Q: What does r2SCAN+U give for F6KNiTl [P-31c]?
A: The mean atomic volume is 16.8 Å^3/atom.

Task: estimate the r²SCAN result for CGaTiV [P-6m2].
Answer: mean atomic volume 12.6 Å^3/atom

Q: What does r²SCAN give for CeRu3Sc3 [R3m]?
A: The mean atomic volume is 19.0 Å^3/atom.

Q: What does r²SCAN give for C3Ga3Hf4Ti2 [C2/c]?
A: The mean atomic volume is 15.3 Å^3/atom.

Q: What does r²SCAN give for SmIr2B2 [Fddd]?
A: The mean atomic volume is 14.8 Å^3/atom.

Q: What does r²SCAN give for CaS4Ti2 [C2/m]?
A: The mean atomic volume is 20.5 Å^3/atom.

Task: estimate the r2SCAN+rVV10 result for Ca2GeSe4 [Pnma].
Answer: mean atomic volume 28.6 Å^3/atom

Task: estimate the r²SCAN result for AcO6RbSe2 [Cc].
Answer: mean atomic volume 19.1 Å^3/atom

Q: What does r²SCAN give for Ba2CaGe4Ir4 [Cmcm]?
A: The mean atomic volume is 21.7 Å^3/atom.

Q: What does r²SCAN give for BiLa2Pd4Sn3 [P-4m2]?
A: The mean atomic volume is 23.4 Å^3/atom.

Task: estimate the r²SCAN result for YbMn6Ge6 [Amm2].
Answer: mean atomic volume 15.6 Å^3/atom

Task: estimate the r²SCAN result for Ca2CuTeO6 [P21/c].
Answer: mean atomic volume 11.8 Å^3/atom

Q: What does r²SCAN give for Fe3Ni4Ga [I4/mmm]?
A: The mean atomic volume is 11.4 Å^3/atom.

Task: estimate the r2SCAN+rVV10 result for Ca3AuSn3Bi2 [P-62m].
Answer: mean atomic volume 28.2 Å^3/atom

Task: estimate the r²SCAN result for Mo3Nb2V2 [C2/m].
Answer: mean atomic volume 15.6 Å^3/atom

Q: What does r2SCAN+rVV10 give for Br8Ga2RbTl [R-3]?
A: The mean atomic volume is 34.1 Å^3/atom.

Q: What does r2SCAN+rVV10 give for MgNSr [Cmcm]?
A: The mean atomic volume is 22.3 Å^3/atom.

Q: What does r²SCAN give for AlCuNiZr [P63mc]?
A: The mean atomic volume is 14.9 Å^3/atom.

Task: estimate the r²SCAN result for Ba2CdAmO6 [Fm-3m].
Answer: mean atomic volume 15.8 Å^3/atom

Task: estimate the r²SCAN result for LaSn2 [Cmcm].
Answer: mean atomic volume 30.3 Å^3/atom

Q: What does r²SCAN give for B2MgRh2 [I4/mmm]?
A: The mean atomic volume is 11.6 Å^3/atom.

Task: estimate the r²SCAN result for Ca3Pd [Cmcm].
Answer: mean atomic volume 31.7 Å^3/atom

Q: What does r²SCAN give for ErH2K3O10Si3 [Pnma]?
A: The mean atomic volume is 13.6 Å^3/atom.
Measurements on ErH2K3O10Si3 (Pnma) find a volume of 13.73 Å³/atom (293 K, diffraction).

Q: What does r2SCAN+U give for Mn8O30Sr13 [P-1]?
A: The mean atomic volume is 13.5 Å^3/atom.